DFT results

V2SSe3 (P3m1), -2% biaxial strain in the (0001) plane
functional: LDA
net magnetic moment: 0.10 μB per atom

barium zirconium tin oxide Ba2ZrSnO6 (P4/mmm, tetragonal)
functional: r2SCAN
formation energy: -3.09 eV per atom

ZrSSe, sheet
functional: HSEsol
remark: doubtful
electron affinity: 5.52 eV

Hf3SiO8 (Cmmm, orthorhombic), Pmmm ordering
functional: PBE
energy relative to the Immm order: -3.893 meV/atom

KTi2CP (P4mm, tetragonal)
functional: LDA
lowest optical phonon at the zone centre (negative if imaginary): 90.01 cm⁻¹

Ga2Al2AsSb3 (Pm)
functional: r2SCAN
calculated band gap: 0.52 eV

strontium hafnium tin oxide Sr2HfSnO6 (P4/mmm, tetragonal)
functional: HSE06@PBE
calculated smallest direct gap: 5.098 eV

cubic PbZrO3
functional: PBEsol
lowest optical phonon at the zone centre (negative if imaginary): -133.4 cm⁻¹
mean electronic relative permittivity: 6.954
observed: PbZrO3 (Pbam): electronic permittivity = 4.8

BPS4 (I222, orthorhombic), (001) in-plane biaxial strain of +2.4%
functional: r2SCAN+D3(BJ)
remark: without LO-TO splitting
highest zone-center phonon frequency: 719 cm⁻¹

intermetallic Hf2CoCu (P4/mmm, tetragonal)
functional: SevenNet-0 (machine-learned potential)
bulk modulus: 140 GPa

ordered CsTa0.5Nb0.5O3 (Pmm2, orthorhombic), (001) in-plane biaxial strain of -3.6%
functional: r2SCAN
remark: doubtful
hole mass (harmonic mean over directions): 1.500 m_e
energy relative to the unstrained cell: 29.81 meV/atom

MgZnSe2 (R-3m), +2% uniaxial strain along [0001]
functional: PBE
calculated band gap: 0.23 eV

nickel oxide NiO (P6_3mc, hexagonal), using the ZnO cell parameters
functional: PET-OMat-S (machine-learned potential)
lowest optical phonon at the zone centre (negative if imaginary): -26.02 cm⁻¹

molybdenum selenide MoSe2, sheet
functional: HSE06@PBE
electron affinity: 3.33 eV

ordered In0.75Al0.125Ga0.125S (Amm2, orthorhombic), (010) in-plane biaxial strain of -2.4%
functional: r2SCAN
longest distance from Ga to its first shell of neighbours: 2.290 Å
strain normal to the (010) plane: 3.054 %

zirconium platinum silicide ZrPtSi (F-43m, cubic)
functional: PBE
Poisson's ratio (Hill average): 0.321
longitudinal speed of sound in a polycrystal: 5.127 km/s
transverse speed of sound in a polycrystal: 2.634 km/s
elastic Debye temperature: 328.2 K

CsCl-type LiAu (Pm-3m, cubic), (111) in-plane biaxial strain of +3%
functional: r2SCAN
remark: doubtful
volume: 15.3 Å³ per atom

AgHgSbS3 (Cc)
functional: PET-OMAD-S (machine-learned potential)
bulk modulus: 33 GPa

GeSiO2S2 (C2)
functional: PBEsol
shortest distance from Ge to its first shell of neighbours: 1.749 Å
longest distance from Ge to its first shell of neighbours: 2.232 Å

barium lead tin oxide Ba4PbSn5O15 (P4/mmm, tetragonal), +2% biaxial strain in (001), no Poisson relaxation
functional: PET-OMAD-S (machine-learned potential)
energy relative to the unstrained cell: 11.62 meV/atom
mean in-plane stress, positive in tension: 6.315 GPa

K2NiC2O6 (Fdd2, orthorhombic)
functional: PBE+U
lattice constant a: 11.72 Å
lattice constant b: 17.26 Å
lattice constant c: 6.787 Å

Ti6VC2N5 (R3m, rhombohedral)
functional: PBE
density of states within about 0.4 eV of the Fermi level: 0.389 states/eV per atom

niobium phosphide NbP (P6_3/mmc, hexagonal)
functional: PBE
bulk modulus: 185 GPa
observed: NbP (I41md): bulk modulus = 207 GPa (synchrotron XRD in a diamond anvil cell)

tantalum sulfide TaS2, sheet
functional: PET-OMat-S (machine-learned potential)
remark: without LO-TO splitting
highest zone-center phonon frequency: 365 cm⁻¹

ordered Sn0.5Si0.5C (P6_3mc, hexagonal), -0.5% [0001] uniaxial strain
functional: PBEsol
calculated band gap: 1.06 eV

ordered Mg0.5Cd0.5Ga0.5Al1.5O4 (R3m, rhombohedral)
functional: MACE-MPA-0 (machine-learned potential)
lowest optical phonon at the zone centre (negative if imaginary): 147.2 cm⁻¹

ordered Sn1.5Ge0.5C (P3m1, trigonal)
functional: PBEsol
density of states within about 0.4 eV of the Fermi level: 0.161 states/eV per atom

tin oxide SnO, sheet, -0.8% equibiaxial in-plane strain
functional: MACE-MPA-0 (machine-learned potential)
lowest optical phonon at the zone centre (negative if imaginary): 77.79 cm⁻¹

ordered Sn0.5Si0.5O2 (P2, monoclinic), (100) in-plane biaxial strain of +0.8%
functional: PBE+D3(BJ)
calculated smallest direct gap: 2.105 eV

In2GaPSb2 (P3m1)
functional: PBE
formation energy: -0.14 eV per atom

CuAu-ordered Ga0.5In0.5Sb, at 1.5 gigapascals
functional: r2SCAN
calculated band gap: 0.16 eV
observed: Ga0.5In0.5Sb (alloy, F-43m) at ambient pressure: band gap = 0.43 eV

Fe2SiO4 (I-42m)
functional: LDA
remark: not the ground state
density: 4.295 g/cm³
mean distance to the nearest neighbour: 1.732 Å
lattice constant a: 5.189 Å
lattice constant c: 5.852 Å
mean distance from the Fe site to its 4 nearest neighbours: 1.974 Å
observed: Fe2SiO4 (orthorhombic, Pnma): density = 4.3 g/cm³ (298 K)